[PBEsol] UGe2 [Cmmm]: unit-cell parameter a = 4.040 Å, b-axis lattice constant = 13.62 Å, c-axis lattice parameter = 4.177 Å, crystal density = 11.07 g/cm³, ⟨dNN⟩ = 2.855 Å, distance from uranium to the closest atom in its first coordination shell = 2.868 Å; vs observed: a = 4.04, c = 4.12 Å (orthorhombic, Cmmm setting, on the paper's own axes)
[PBEsol] CaFeTeO6 [P312], parallel spin alignment: unit-cell parameter a = 5.027 Å, c-axis lattice parameter = 5.046 Å, crystal density = 4.803 g/cm³, ⟨dNN⟩ = 1.939 Å
[r2SCAN] TaGeW2Si2 [Amm2], at p = 15 GPa: unit-cell parameter a = 3.294 Å, b-axis lattice constant = 4.199 Å, c-axis lattice parameter = 12.22 Å, crystal density = 13.31 g/cm³, ⟨dNN⟩ = 2.532 Å, distance from germanium to the closest atom in its first coordination shell = 2.598 Å
[PBEsol] VRu3O8 [C2/m], at p = 5 GPa: unit-cell parameter a = 9.197 Å, b-axis lattice constant = 5.581 Å, c-axis lattice parameter = 4.643 Å, crystal density = 6.720 g/cm³, ⟨dNN⟩ = 1.892 Å, average distance from the V site to its 6 nearest neighbors = 1.879 Å
[HSE06] CsNa2TaSe3O [Cm], at p = 2 GPa: unit-cell parameter a = 9.009 Å, b-axis lattice constant = 10.14 Å, c-axis lattice parameter = 5.794 Å, crystal density = 4.734 g/cm³, ⟨dNN⟩ = 2.340 Å, distance from oxygen to the closest atom in its first coordination shell = 1.781 Å
[PBEsol] LiBGeO4 [I-4]: unit-cell parameter a = 4.513 Å, c-axis lattice parameter = 6.900 Å, crystal density = 3.649 g/cm³, ⟨dNN⟩ = 1.591 Å, distance from lithium to the closest atom in its first coordination shell = 1.987 Å, distance from lithium to the furthest atom in its first coordination sphere = 1.987 Å; vs observed: a = 4.501, c = 6.898 Å
[HSE06] RbAlPH [P6_3mc]: unit-cell parameter a = 3.965 Å, c-axis lattice parameter = 12.78 Å, crystal density = 2.758 g/cm³, ⟨dNN⟩ = 2.106 Å
[HSE06] CuGaTeS [Cc]: unit-cell parameter a = 8.070 Å, b-axis lattice constant = 8.073 Å, c-axis lattice parameter = 6.845 Å, crystal density = 5.317 g/cm³, ⟨dNN⟩ = 2.391 Å, lattice angle β of the conventional cell = 124.9 degrees
[r2SCAN] Cu4SnSiS6 [Cm]: unit-cell parameter a = 6.495 Å, b-axis lattice constant = 11.23 Å, c-axis lattice parameter = 6.496 Å, crystal density = 4.389 g/cm³, ⟨dNN⟩ = 2.228 Å, lattice angle β of the conventional cell = 108.6 degrees
[r2SCAN] B20 RuGe [P2_13]: unit-cell parameter a = 4.857 Å, crystal density = 10.07 g/cm³, ⟨dNN⟩ = 2.451 Å, distance from ruthenium to the closest atom in its first coordination shell = 2.451 Å, distance from ruthenium to the furthest atom in its first coordination sphere = 2.974 Å; vs observed: a = 4.847 Å (X-ray diffraction)
[r2SCAN] MgHg2Be2Te5 [R3m], at 2 GPa: unit-cell parameter a = 4.300 Å, c-axis lattice parameter = 107.5 Å, crystal density = 6.263 g/cm³, ⟨dNN⟩ = 2.575 Å, distance from magnesium to the closest atom in its first coordination shell = 2.700 Å, distance from magnesium to the furthest atom in its first coordination sphere = 2.753 Å
[r2SCAN] V9Nb2 [C2/m], at p = 3 GPa: unit-cell parameter a = 14.28 Å, b-axis lattice constant = 4.251 Å, c-axis lattice parameter = 5.062 Å, crystal density = 6.963 g/cm³, ⟨dNN⟩ = 2.575 Å, distance from niobium to the closest atom in its first coordination shell = 2.639 Å